We ran hybrid DFT (HSE06) on Cu$_{4}$Pd$_{5}$V(101) (space group P4/mmm) (11.8 Å thick) (remark: doubtful) and found that its workfunction is 4.42 eV.
We ran DFT (PBEsol) on a neutral Ti-on-Al antisite in TiAl (space group I41/amd) (36-atom cell, Ti-rich) and found that its defect formation energy is 0.09 eV.
We ran PBEsol+SOC on Mn substituting for Cu in Mg6LaCu2 (space group P4/mmm) (25% Mn) (remark: doubtful: the k-mesh, or the interpolation on it, may be too coarse) and found that its mean density of states in a window of roughly ±0.4 eV centred on E$_{F}$ is 0.589 states/eV per atom.
We ran DFT (r2SCAN) on a C$_\text{Ge}$ center in chalcopyrite CdGeAs$_{2}$ (substitution level 1/8) and found that its calculated highest occupied to lowest unoccupied eigenvalue gap is 0.044 eV.
We ran DFT (PBEsol) on a neutral V$_\text{Cu}$ center (next to 12 Cu) in Cu$_{9}$Ag (space group P4/m) (30-atom supercell, Cu-rich conditions) and found that its defect formation energy is 1.35 eV.
We ran DFT (r2SCAN) on MgAu2Bi (space group P4/mmm) and found that its lattice constant a is 3.448 Å and its lattice parameter c is 7.018 Å.
When a (010) slab of IrAsTe (roughly 12 Å in thickness, outermost Te sites occupied by Se) is calculated with HISS, the VBM depth below vacuum is 6.02 eV.
When a neutral Hf$_\text{Ti}$ center (site 1 of 3) in ordered Hf$_{0.5}$Ti$_{1.5}$Pd (space group P4mm) (supercell size: 24 atoms) is calculated with MS-B86bl, the mean density of states in a window of roughly ±0.4 eV centred on E$_{F}$ is 0.700 states/eV per atom.
We ran DFT (PBEsol) on a Mg$_\text{Sc}$ center in ScCs$_{2}$Cl$_{5}$ (space group P4/mmm) (substitution level 1/4) and found that its substitutional energy is 3.91 eV.
When ZnNaK$_{2}$F$_{6}$ (space group I4/m) is calculated with DFT (r2SCAN), the mean density of states in a window of roughly ±0.4 eV centred on E$_{F}$ is 0.527 states/eV per atom.
When In$_{3}$P$_{2}$As (space group C2) is calculated with r²SCAN+D3(BJ), the atomic volume is 26.3 Å³ per atom.
When Sc$_{2}$PBi (space group P6$_{3}$/mmc) is calculated with DFT (r2SCAN), the mean density of states in a window of roughly ±0.2 eV centred on E$_{F}$ is 0.428 states/eV per atom.
We ran r²SCAN+SOC on a Na$_\text{Zr}$ center (14-fold site) in Ga$_{4}$Zr$_{5}$ (space group P6$_{3}$/mcm) (substitution level 1/20) and found that its mean density of states in a window of roughly ±0.4 eV centred on E$_{F}$ is 0.810 states/eV per atom.
We ran DFT (r2SCAN) on CeAgGe (space group P63mc) and found that its atomic volume is 23.2 Å³ per atom. In the lab, it shows a volume of 22.98 Å³/atom (diffraction).
We ran DFT (PBEsol) on PtNiFe (space group Cmcm) and found that its calculated bandgap energy is 0.00 eV.
When LaSe$_{2}$ (space group P2$_{1}$/c) is calculated with MACE-MPA-0 (machine-learned potential), the E$_{form}$ is -1.77 eV atom⁻¹.